Computed values

[vdW-DF-C09] Ga2IBr (space group C2/m): theoretical minimum direct band gap = 0.401 eV
[HSE] Si3Ge5O16 (space group P1), at 1.5 GPa: theoretical minimum direct band gap = 6.174 eV, hole eff. mass (directional harmonic avg.) = 3.456 m_e
[revM11] C2H6Mg (space group P21/c): theoretical minimum direct band gap = 8.893 eV
[evGW0@PBEsol] orthorhombic ordered Ga0.2Al0.8As0.2Sb0.8 (space group Imm2): theoretical minimum direct band gap = 1.350 eV
[HSE06+D3(BJ)] Sb2Si3S9 (space group P63/m), +2% biaxial strain in the (0001) plane, other dimensions held: theoretical minimum direct band gap = 2.881 eV
[rVV10] C10H24N2O4 (space group C2/m): theoretical minimum direct band gap = 3.599 eV
[HSE] monoclinic ordered Hg0.8Zn0.2Se0.2Te0.8 (space group Cm), at the lattice parameters of Cd4ZnSeTe4: theoretical minimum direct band gap = 0.297 eV
[r2SCAN+D3(BJ)] monoclinic C8H8BrNO2 (space group P21): theoretical minimum direct band gap = 2.827 eV
[DFT-LDA] monoclinic C9H14F6N2O4 (space group P21): theoretical minimum direct band gap = 4.692 eV
[HSE] orthorhombic Ga2BAs3 (space group Cmc21): theoretical minimum direct band gap = 1.074 eV
[evGW@r2SCAN] trigonal Ga4AlBAs6 (space group P3m1): theoretical minimum direct band gap = 0.766 eV
[TASK] monoclinic thallium copper selenide (TlCu3Se2) (space group C2/m): theoretical minimum direct band gap = 0.947 eV
[GGA-PBEsol] triclinic Rb2Sb2OSe3 (space group P1): theoretical minimum direct band gap = 1.976 eV
[HSE06+D3] triclinic C18H4Cl4N4S4 (space group P-1), under 1 GPa pressure: theoretical minimum direct band gap = 2.011 eV
[HSE] zinc-blende CdS, uniaxial ε_[110] = +3%, ε_⊥ = 0: theoretical minimum direct band gap = 1.973 eV, hole eff. mass (directional harmonic avg.) = 0.390 m_e, strain energy = 6.300 meV/atom, uniaxial stress (tension positive) = 2.612 GPa; vs experiment: unstrained CdS (P63mc): hole mass = 0.8 m_e (density-of-states); unstrained CdS (β, zincblende, F-43m): band gap = 2.5 eV
[GW (G₀W₀@r2SCAN)] Cd3SSe2 (space group P3m1): theoretical minimum direct band gap = 1.520 eV
[BEEF-vdW] KAl2TaO6 (space group R-3): theoretical minimum direct band gap = 4.406 eV
[EV93] monoclinic ordered Hf0.25Zr0.75S0.75Se1.25 (space group Cm), under 8 GPa pressure (remark: doubtful: the gap is so narrow that the bands may be crossed or inverted): theoretical minimum direct band gap = 0.226 eV
[HSE12s] monoclinic ordered GeSe0.25Te0.75 (space group Pm), +0.8% uniaxial deformation along [100]: theoretical minimum direct band gap = 0.630 eV
[HSE06+D3(BJ)] monoclinic C18H8N4S2 (space group C2/m), under 1 GPa pressure: theoretical minimum direct band gap = 1.642 eV
[HSE06+D3] monoclinic ordered PSe1.5S0.5 (space group Cm): theoretical minimum direct band gap = 1.593 eV
[GGA-PBEsol] Ti2Si5C7 (space group R3m), -0.75% biaxial strain in the (0001) plane: theoretical minimum direct band gap = 1.103 eV
[HSE] enargite-type Cu3PSe4: theoretical minimum direct band gap = 1.292 eV; vs experiment: band gap = 1.35 eV (optical band gap)
[r2SCAN+rVV10] monoclinic C4H4N6S2 (space group C2/c), under 4 GPa pressure: theoretical minimum direct band gap = 3.669 eV
[DD-r2SCANH] Na2H4GaO4Cl (space group P4/nmm): theoretical minimum direct band gap = 8.530 eV
[DD-r2SCANH] rhombohedral BaSrScSbO6 (space group R3), at the lattice parameters of BaSrScBiO6: theoretical minimum direct band gap = 6.043 eV
[rVV10] rhombohedral COS (space group R3m), under 4.5 GPa pressure: theoretical minimum direct band gap = 4.034 eV
[HSE] orthorhombic indium sulfide (InS) (space group Pnnm), +4.5% [010]/[001] shear strain: theoretical minimum direct band gap = 2.528 eV; vs experiment: unstrained InS (orthorhombic, Pnnm): smallest direct gap = 2.58 eV (single crystal, 10 K, optical absorption)
[PBE0@PBE] B2NSb, two-dimensional (2D) nanosheet, both in-plane lattice constants changed by +1.5%: theoretical minimum direct band gap = 1.628 eV
[HISS] monoclinic Ag6Ge2O7 (space group P21), uniaxial ε_[001] = +2%, ε_⊥ = 0: theoretical minimum direct band gap = 2.162 eV
[DSH] wurtzite-derived Zn2PN3, -1% (001) biaxial strain: theoretical minimum direct band gap = 5.605 eV
[vdW-DF] tetragonal SiH8 (space group I-4m2), under 1 GPa pressure: theoretical minimum direct band gap = 7.399 eV